Calculated properties

crystal & space group & system & observed & theory & remark & result \\
\hline
rhombohedral AlBNAs & R3m & - & - & CHGNet 0.3.0 (machine-learned potential) & - & lowest ω_opt(Γ) (< 0 if imaginary) 120.9 cm⁻¹ \\
monoclinic Ga4PAs2Sb & Pm & (001) in-plane biaxial strain of -3.6% & - & hybrid DFT (HSE06) & doubtful: the step to a band edge, which was taken from another method's bands, may not hold here & calculated smallest direct gap 0.614 eV \\
orthorhombic CdVO3 & Pnma & - & a = 14.301, b = 3.598, c = 5.204 Å (diffraction, on the paper's own axes) & PBE+U & - & a-axis lattice constant 14.65 Å; lattice constant b 3.627 Å; lattice constant c 5.356 Å \\
monoclinic WTi2SnS8 & C2/m & -1% uniaxial deformation along [001] & - & MS2 & - & N(E) within ~0.4 eV of EF 0.364 states/eV per atom \\
trigonal In2NP & P-3m1 & - & - & DFT (r2SCAN) & - & formation energy 0.34 eV/atom \\
TaNbC2 & P-6m2 & -0.8% biaxial strain in the (0001) plane & - & PET-OMat-S (machine-learned potential) & - & strain energy per atom 2.622 meV/atom; ⟨σ∥⟩ (tension positive) -4.578 GPa \\
tetragonal BAlN2 & P-4m2 & (001) in-plane biaxial strain of -0.5% & - & DFT (PBEsol) & - & a-axis lattice constant 2.783 Å; lattice constant c 4.149 Å; ρ 3.402 g/cm³; mean nearest-neighbour distance 1.689 Å; minimum distance from B to its nearest neighbors 1.637 Å; maximum distance from B to its first-shell neighbors 1.637 Å \\
trigonal Zn3SSeTe & P3m1 & - & - & mBJ & - & calculated band-gap energy 1.69 eV \\